When bct Sn(110) surface in #139 (10.3 Å thick film) is calculated with PBE+SOC, the work function is 3.89 eV. In the lab, Sn (phase not stated) shows a work function of 4.42 eV (polycrystal, less well substantiated, contact potential difference).
We ran PBE+D3 on HgAg5 in #156 and found that its formation energy is 0.01 eV per atom.
When NbTa2C3(010) surface in #71 (6.7 Å thick film) is calculated with PBE, the density of states within about 0.2 eV of the Fermi level is 0.385 states/eV per atom.
We ran MEAM (force field) on NiCo2Mn in #25 and found that its shear modulus (Hill average) is 73.46 GPa, its Young's modulus (Hill average) is 195.0 GPa, its Poisson's ratio (Hill average) is 0.327, its longitudinal speed of sound in a polycrystal is 5.788 km/s, its transverse speed of sound in a polycrystal is 2.933 km/s and its elastic Debye temperature is 436.8 K.
We ran PBE on rutile MgF2 and found that its static dielectric constant is 5.6. In experiments on it, the static permittivity is 5.1.
We ran PBEsol on MnP-type PtSi and found that its volume is 14.9 Å³ per atom. In experiments on PtSi (Pnma), the volume is 14.79 Å³/atom (diffraction).
We ran PBEsol on ordered Sn0.5Ge0.5(10-10) surface in #194 (13.3 Å thick film) and found that its work function is 4.29 eV.
When InAgGe2O6 in #148 is calculated with HSE06@PBE, the calculated band gap is 2.82 eV.
We ran PBE on a substitutional gold dopant in Pt (1/27 substitution) and found that its lattice constant a is 3.973 Å, its mean distance from the doped site to its 12 nearest neighbours is 2.818 Å and its change in volume per atom is 0.504 %.
We ran PET-MAD-S 1.6 (machine-learned potential) on Si2C in #6 and found that its formation energy is 0.52 eV per atom.
We ran SevenNet-0 (machine-learned potential) on ordered Sn0.5Si0.5O2 in #18 and found that its formation energy is -1.99 eV per atom.
We ran HSE06 on ordered Hf0.25Zr0.25Ti0.5O2 in #6 and found that its calculated widest gap near the Fermi level is 4.313 eV and its calculated gap between filled and empty levels is 4.313 eV.
We ran r²SCAN+rVV10 on SiC(10-10) surface in #194 (5.0 Å thick film) (remark: doubtful: it includes the strain energy of another functional's geometry) and found that its surface energy is 3.17 J/m². Measurements on SiC (hexagonal, P63mc) find a mean surface energy of 3 J/m².
When Si5C in #119 is calculated with PBEsol, the volume is 16.4 Å³ per atom.
We ran PBE+D3 on ordered Na0.25Li0.75F in #221 and found that its energy of mixing from LiF and NaF in the Fm-3m structure is 74.65 meV/atom.
We ran PBE+D3 on AgNa5K2Se4 in #8 (remark: doubtful: it includes the strain energy of another functional's geometry) and found that its formation energy is -0.98 eV per atom.